When Ti4AgAl3 (space group Pmmm) is calculated with r2SCAN, the mass density is 4.862 g/cm3, the avg. NN distance r_NN is 2.794 Å, the a-axis length is 3.961 Å, the length of lattice vector b is 4.129 Å, the cell length c is 7.943 Å and the avg. NN distance at the Ti site (8 neighbors) is 2.829 Å. When Ge3S2Se2Te2 (space group P3m1) is calculated with PET-OMAD-S (machine-learned potential) (remark: doubtful: it includes the strain energy of another functional's geometry), the E_form is -0.12 eV per atom. When Cs2BaCaZnSe4 (space group Cm) ((010) biaxial strain, ε_∥ = +3%, ε_⊥ = 0) is calculated with BEEF-vdW, the ΔE vs. the undeformed cell is 6.752 meV atom⁻¹ and the direction-averaged in-plane stress σ_ip (positive for tension) is 0.899 GPa. When Zr3O (space group P6322) is calculated with PBEsol, the E_form is -1.47 eV per atom. We ran PBEsol on HfGeSe4 (space group I41/a) ([100] axis strained uniaxially by -1.2%) and found that its lowest zone-centre optic mode frequency (negative when imaginary) is 49.93 cm⁻¹. We ran HSE06 on Mg2GaSn (space group I4/mmm) (on the lattice of Mg2AlSn) and found that its calculated E_gap is 0.00 eV. We ran r²SCAN+D3(BJ) on InGaAlAs3 (space group P3m1) and found that its calculated minimum direct band gap is 0.712 eV. We ran SCAN on Na5H4F (space group R-3m) (remark: doubtful: it includes the strain energy of another functional's geometry) and found that its E_form is -0.83 eV per atom. We ran HSE06+D3(BJ) on BiSAt (space group P21/m) ([100] axis strained uniaxially by +3%) and found that its calculated minimum direct band gap is 1.950 eV. We ran EV93 on WSi2C3 (space group P3m1) and found that its electronic density of states near the Fermi level (within about 0.2 eV) is 0.261 states/eV per atom, its direction-averaged Drude plasma frequency is 2.770 eV, its in-plane Drude plasma frequency is 3.152 eV, its c-axis unscreened plasma energy is 1.772 eV, its mean ρ_0 × λ over crystal directions is 23.77 10⁻¹⁶ Ω m² and its basal-plane resistivity scaling figure of merit (ρ_0λ) is 18.73 10⁻¹⁶ Ω m². We ran r2SCAN on ordered Ga0.75Al0.25P0.25Sb0.75 (space group Cm) and found that its a-axis length is 13.99 Å, its length of lattice vector b is 4.226 Å, its cell length c is 7.314 Å, its mass density is 4.933 g/cm3, its avg. NN distance r_NN is 2.512 Å and its lattice parameter β (conventional cell) is 100.0 degrees. We ran r2SCAN on PtPdAgIn (space group Cmm2) and found that its atomic volume is 16.8 Å^3/atom. When Cs5CuAs2 (space group R-3m) is calculated with HSE06, the E_form is -0.34 eV per atom. We ran r2SCAN on Lu2PdAg (space group P4/mmm) ([110] axis strained uniaxially by +1.5%) and found that its a-axis length is 3.483 Å, its cell length c is 6.972 Å, its mass density is 11.08 g/cm3, its avg. NN distance r_NN is 2.978 Å, its shortest Pd–X distance (X in the first shell) is 2.957 Å and its longest Pd bond length in the first coordination shell is 2.996 Å. When Mo2PtNi (space group Pmm2) is calculated with PBEsol, the intrinsic resistivity at 300 K is 19.7 μΩ·cm. When SrPtZn2 (space group R3m) is calculated with PET-OMat-S (machine-learned potential), the lowest zone-centre optic mode frequency (negative when imaginary) is 69.90 cm⁻¹. When LaInAl3 (space group I4mm) is calculated with PET-MAD-S 1.6 (machine-learned potential), the E_form is -0.39 eV per atom. We ran PBEsol on Si2GeC (space group Cm) and found that its electronic density of states near the Fermi level (within about 0.4 eV) is 0.087 states/eV per atom and its ω_max(Γ) of the simulation cell is 791.8 cm⁻¹. When TeO3 (R-3c) is measured, the volume is 11.35 Å³/atom (diffraction). We ran r²SCAN+D3(BJ) on TeO3 (space group Pnnm) (remark: doubtful) and found that its atomic volume is 11.7 Å^3/atom. When GeGaSbSe (space group P3m1) is calculated with HSE06+D3(BJ), the effective mass of electrons is 0.11 m₀. When VSe2 (space group R-3m) is calculated with LDA, the electronic density of states near the Fermi level (within about 0.4 eV) is 0.653 states/eV per atom and the largest on-site spin moment is 0.000 μB. When FeRh3Al2 (space group P4/mmm) is calculated with r2SCAN, the net spin moment is 0.73 μB/atom. We ran r2SCAN on SnZnS2 (space group P63mc) and found that its calculated E_gap is 0.65 eV. When SrAgPdSi2 (space group I-4m2) is calculated with HSE06, the C33 is 150.9 GPa, the C44 is 53.61 GPa, the Poisson's ratio from the Hill-averaged bulk and shear moduli is 0.287, the speed of sound (longitudinal, polycrystalline) is 4.925 km s⁻¹, the shear sound speed (polycrystalline) is 2.693 km s⁻¹ and the θ_D from the mean sound velocity is 333.5 K. When W2Ru3Al3 (space group P-6m2) is calculated with HSE06, the atomic volume is 14.3 Å^3/atom. When Fe4GaZn (space group P-1) is calculated with r²SCAN+rVV10, the net spin moment is 1.61 μB/atom. We ran PET-OMAD-S (machine-learned potential) on Ca4PAsBr2 (space group P2/m) and found that its atomic volume is 26.7 Å^3/atom. We ran PET-OMAD-S (machine-learned potential) on IrIn6 (space group P4/mmm) and found that its E_form is -0.04 eV per atom. We ran HSE06 on Cs3Ag2Cl2Br3 (space group I4/mmm) (+2% [110] uniaxial strain, lateral dimensions fixed) and found that its calculated E_gap is 3.52 eV. When TaWSi2As2 (space group P4mm) is calculated with r²SCAN+SOC, the atomic volume is 15.7 Å^3/atom. We ran r²SCAN+D3(BJ)-ATM on ordered NbSe1.75S0.25 (space group R3m) (remark: doubtful: the cell and its end members may not have kept one structure) and found that its formation energy referenced to the R3m phases of NbSe2 and NbS2 is -4.797 meV atom⁻¹. We ran PBEsol on ordered CdS0.2Se0.6Te0.2 (space group Imm2) and found that its E_form is -0.53 eV per atom.